Simulation summary

Q: What does HSE06 give for tellurobismuthite (Bi2Te3)?
A: The calculated least direct gap is 0.86 eV.
When Bi2Te3 (R-3m) is measured, the smallest direct gap is 0.18 eV.

Q: What does r2SCAN give for YAu [Cmcm]?
A: The volume is 23.8 Å³/atom.
As measured, YAu (Pm-3m) has a volume of 22.54 Å³/atom (diffraction).

Task: estimate the r2SCAN result for MnRhBi3 [Cmmm].
Answer: largest atomic moment 4.24 μB, magnetisation 0.00 T, size of the spin polarisation at Fermi level 0.00 % and lead of parallel spins over the best other order -25 meV per magnetic atom

Task: estimate the r2SCAN result for a ZnBe2Te3(33-1) slab [Cc].
Answer: surface energy 0.39 J/m2

Task: estimate the diffusion Monte Carlo on cohesion (with LDA's fixed nodes, against r2SCAN+rVV10) result for YTeBr [Pmmn].
Answer: correction by diffusion Monte Carlo to the cohesive energy -0.01 eV per atom

Q: What does r2SCAN give for Ti2NbC [C2/m]?
A: The shear modulus is 57 GPa and the Young's modulus is 152 GPa.

Q: What does r2SCAN give for Gd2Ti2O7 pyrochlore?
A: The volume is 12.0 Å³/atom.

Q: What does r2SCAN+rVV10 give for BaSe2S [P-421m]?
A: The bulk modulus is 37 GPa.

Q: What does r2SCAN give for Ti2Cu3 [I4/mmm]?
A: The shear modulus is 54 GPa and the Young's modulus is 145 GPa.

Task: estimate the r2SCAN result for SrCo2Ge2 [I4/mmm].
Answer: volume 17.9 Å³/atom

Q: What does r2SCAN give for FeCoPd6 [P4/mmm]?
A: The volume is 14.3 Å³/atom.

Q: What does r2SCAN give for Ti3SbN [Cmcm]?
A: The bulk modulus is 152 GPa.

Q: What does r2SCAN+rVV10 give for Na7Al3O8 [P-1]?
A: The hole self-trapping energy is 1.03 eV and the depth of the self-trapped hole's level is 2.41 eV.

Task: estimate the r2SCAN result for the (0001) surface of InGeSe [R-3m].
Answer: ionization potential 5.73 eV

Q: What does PBEsol give for a FeB-type ThSi(210) slab?
A: The work function is 3.41 eV.

Q: What does r2SCAN+rVV10 give for Al2VS4 [P-3m1]?
A: The bulk modulus is 43 GPa.